Q: What does r²SCAN give for In3Sc6PN2 [C2/m] (remark: without LO-TO splitting)?
A: The maximum zone-center phonon frequency (no LO-TO splitting) is 449 cm-1.

Task: estimate the PBEsol result for NiPtGeSi [Pmm2] (at a pressure of 5 GPa) (remark: without LO-TO splitting).
Answer: maximum zone-center phonon frequency (no LO-TO splitting) 402 cm-1

Q: What does SevenNet-0 (machine-learned potential) give for PtTa3N [Pm-3m] (remark: without LO-TO splitting)?
A: The maximum zone-center phonon frequency (no LO-TO splitting) is 330 cm-1.

Q: What does r²SCAN give for columbium [Fddd] (at a pressure of 6 GPa) (remark: without LO-TO splitting)?
A: The maximum zone-center phonon frequency (no LO-TO splitting) is 243 cm-1.

Q: What does LDA give for 1T-stannic selenide [P-3m1] (sheared by +4.5% between the [11-20] and [1-100] axes) (remark: without LO-TO splitting)?
A: The maximum zone-center phonon frequency (no LO-TO splitting) is 246 cm-1.

Q: What does MACE-MPA-0 (machine-learned potential) give for GaCa3O [Pm-3m] ((001) in-plane biaxial strain of +1.6%) (remark: without LO-TO splitting)?
A: The maximum zone-center phonon frequency (no LO-TO splitting) is 296 cm-1.

Q: What does PET-OMat-S (machine-learned potential) give for NiPdCaP2 [I-4m2] (under uniaxial strain of +1.2% in the [001] direction) (remark: without LO-TO splitting)?
A: The maximum zone-center phonon frequency (no LO-TO splitting) is 367 cm-1.

Task: estimate the PET-MAD-S 1.6 (machine-learned potential) result for MoZnN2 [P63mc] ((10-10) in-plane biaxial strain of +1%) (remark: without LO-TO splitting).
Answer: maximum zone-center phonon frequency (no LO-TO splitting) 818 cm-1

Q: What does r²SCAN give for CaK2Cl4 [C2/m] ((010) biaxial strain, ε∥ = +2%, ε⊥ = 0) (remark: without LO-TO splitting)?
A: The maximum zone-center phonon frequency (no LO-TO splitting) is 235 cm-1.

Q: What does HSE06 give for CdZn2MgCa [I-4m2] (remark: without LO-TO splitting)?
A: The maximum zone-center phonon frequency (no LO-TO splitting) is 218 cm-1.

Q: What does PET-MAD-S 1.6 (machine-learned potential) give for CdBeSeTe [Pmm2] ((100) in-plane biaxial strain of +1%) (remark: without LO-TO splitting)?
A: The maximum zone-center phonon frequency (no LO-TO splitting) is 455 cm-1.

Q: What does HSE06 give for SnCuLiMgS4 [I-4] (remark: without LO-TO splitting)?
A: The maximum zone-center phonon frequency (no LO-TO splitting) is 375 cm-1.

Q: What does HSE06+D3 give for CdAt2 [P42/nmc] (remark: without LO-TO splitting)?
A: The maximum zone-center phonon frequency (no LO-TO splitting) is 155 cm-1.

Q: What does PBEsol give for Zn2MgS2Se [I-4m2] (sheared by +2.25% between the [110] and [001] axes) (remark: without LO-TO splitting)?
A: The maximum zone-center phonon frequency (no LO-TO splitting) is 363 cm-1.

Task: estimate the PET-OMat-S (machine-learned potential) result for PdTa2 [I4/mmm] (remark: without LO-TO splitting).
Answer: maximum zone-center phonon frequency (no LO-TO splitting) 161 cm-1

Task: estimate the PBEsol result for Sc2CS [R3m] ((0001) biaxial strain, ε∥ = +2%, ε⊥ = 0) (remark: without LO-TO splitting).
Answer: maximum zone-center phonon frequency (no LO-TO splitting) 514 cm-1

Q: What does PET-MAD-S 1.6 (machine-learned potential) give for W3Al [P4/mmm] (remark: without LO-TO splitting)?
A: The maximum zone-center phonon frequency (no LO-TO splitting) is 339 cm-1.

Task: estimate the PBEsol result for CdSb2 [I4122] (+1.5% biaxial strain in the (110) plane) (remark: without LO-TO splitting).
Answer: maximum zone-center phonon frequency (no LO-TO splitting) 168 cm-1

Task: estimate the r²SCAN result for Al5ScN6 [P3m1] ((0001) in-plane biaxial strain of +1.5%) (remark: without LO-TO splitting).
Answer: maximum zone-center phonon frequency (no LO-TO splitting) 848 cm-1

Q: What does r²SCAN give for GaInMo2O8 [Imm2] (remark: without LO-TO splitting)?
A: The maximum zone-center phonon frequency (no LO-TO splitting) is 743 cm-1.

Task: estimate the SevenNet-0 (machine-learned potential) result for Ni2ZnSb [Fm-3m] (using the MgNi2Sb cell parameters) (remark: without LO-TO splitting).
Answer: maximum zone-center phonon frequency (no LO-TO splitting) 131 cm-1

Task: estimate the optB88-vdW result for GaCl [Cmcm] (+0.8% uniaxial strain along [001]) (remark: doubtful: the pseudopotential, basis or grid may have caused an error; without LO-TO splitting).
Answer: maximum zone-center phonon frequency (no LO-TO splitting) 300 cm-1

Task: estimate the r²SCAN result for Cu4PdZr [F-43m] (remark: without LO-TO splitting).
Answer: maximum zone-center phonon frequency (no LO-TO splitting) 342 cm-1

Q: What does PBEsol give for Sn6SiO8 [F-43m] (sheared by +3.38% between the [110] and [001] axes) (remark: without LO-TO splitting)?
A: The maximum zone-center phonon frequency (no LO-TO splitting) is 830 cm-1.

Q: What does HSE06+D3(BJ) give for Hf2PS2 [R-3m] (remark: without LO-TO splitting)?
A: The maximum zone-center phonon frequency (no LO-TO splitting) is 413 cm-1.

Task: estimate the PBEsol result for Sn2Al2Se3S [Fmm2] (remark: without LO-TO splitting).
Answer: maximum zone-center phonon frequency (no LO-TO splitting) 436 cm-1

Q: What does MACE-MPA-0+D3(BJ) (machine-learned potential) give for BiSBr [P21/m] (+1.6% biaxial strain in the (100) plane) (remark: without LO-TO splitting)?
A: The maximum zone-center phonon frequency (no LO-TO splitting) is 275 cm-1.
When BiSBr (Pnma) is measured, the highest zone-centre phonon is 287 cm⁻¹ (at room temperature, by Raman spectroscopy, on crystals).

Q: What does PBEsol give for Al3PSb2 [P3m1] (on the lattice of Ga3PSb2) (remark: without LO-TO splitting)?
A: The maximum zone-center phonon frequency (no LO-TO splitting) is 426 cm-1.

Task: estimate the r²SCAN result for BiNaSTe [R3m] (remark: without LO-TO splitting).
Answer: maximum zone-center phonon frequency (no LO-TO splitting) 201 cm-1

Task: estimate the SevenNet-0 (machine-learned potential) result for YZnGa5 [P4/mmm] (remark: without LO-TO splitting).
Answer: maximum zone-center phonon frequency (no LO-TO splitting) 185 cm-1

Q: What does PBEsol give for AgPd3Ca2 [R-3m] (remark: without LO-TO splitting)?
A: The maximum zone-center phonon frequency (no LO-TO splitting) is 250 cm-1.

Task: estimate the SevenNet-l3i5 (machine-learned potential) result for C15 ZrCr2 [Fd-3m] (remark: without LO-TO splitting).
Answer: maximum zone-center phonon frequency (no LO-TO splitting) 316 cm-1